Calculated properties

orthorhombic NiSi (Pnma, orthorhombic) by r2SCAN → unit cell dimension a 5.109 Å, cell length b 3.343 Å, lattice parameter c 5.572 Å [experimental value: a = 5.186, b = 3.331 Å (orthorhombic Pnma, Pnma setting, powder XRD, on the paper's own axes)]
layer of Rh adatoms on the Rh(211) surface, 1.07 nm² cell by rev-vdW-DF2 (remark: lies above a mixture of thinner and denser layers in rev-vdW-DF2) → work function of the adsorbate-covered surface at 3.7 per nm² 5.07 eV, mean net charge per adsorbate from Bader analysis, coverage 3.7 per nm² -0.04 e, work function of the adsorbate-covered surface at 7.5 per nm² 5.08 eV, mean net charge per adsorbate from Bader analysis, coverage 7.5 per nm² -0.04 e, work function of the adsorbate-covered surface at 9.4 per nm² 5.08 eV, mean net charge per adsorbate from Bader analysis, coverage 9.4 per nm² -0.03 e
gaseous MoEtCl3⁻, quartet, anion of: trichloro(ethyl)molybdenum by r2SCAN-D4//ωB97X-D3(BJ) (remark: the doublet is spin-contaminated, so the true gap may differ much) → E_elec(S = 1/2) − E_elec(S = 3/2) 0.57 eV
Te-I, C interstitial (C_{i}) by HSE06 (remark: an unsure finite-size correction; a lower state may be missing; spin-orbit coupling matters here, and is left out; a charge may not be stable; this method missed its lab check) → ε(+2/+1) − Ev 0.11 eV, Ec − ε(+2/+1) 0.61 eV, ε(+1/0) − Ev 0.21 eV, Ec − ε(+1/0) 0.51 eV, ε(0/-1) − Ev 0.31 eV, Ec − ε(0/-1) 0.41 eV
δ′-Al3Li, (110) top surface, current along [001], single crystal with fully diffuse surfaces by r2SCAN + a Boltzmann size-effect model (remark: not checked against measurements; its bulk resistivity comes from a calculation that missed its lab check) → resistivity of a 5 nm wide square wire at 295 K 21.9 μΩ-cm, resistivity of a 10 nm wide square wire at 295 K 13.1 μΩ-cm, resistivity of a 20 nm wide square wire at 295 K 8.73 μΩ-cm
polar orthorhombic (Pca21) ZrO2 with Gd on 3.12% of the cation sites and Nb on 3.12% of the cation sites, stress-free, one quasi-random Zr30GdNbO64 cell, uniform polarization reversal with oxygen crossing the cation planes, through Pbcm by r2SCAN+rVV10 (remark: this method missed its lab check; real films switch at far lower fields) → Ec (intrinsic, max. path slope, forward) 13.6 MV/cm, intrinsic coercive field from max. dE/dP along the path, backward switching 13.7 MV/cm
interstitial La in amorphous SiBCN containing 8% H, mean over cells' lowest sites by DD-PBE0 on r2SCAN geometries (remark: not checked against measurements; the glass is a bond-switching model; the guest binds to a flaw of the glass in some cells; this method may prefer other sites; a charge between them is left out, as it didn't stay on the guest) → ε(+3/+1) − Ev 1.52 eV
TaSi2 (P6222), Mn migration by the vacancy mechanism, on Ta's site, paired with a vacancy of Ta by RPBE on r2SCAN geometries (remark: not checked against measurements) → solute–vacancy binding energy (positive = attractive) 0.21 eV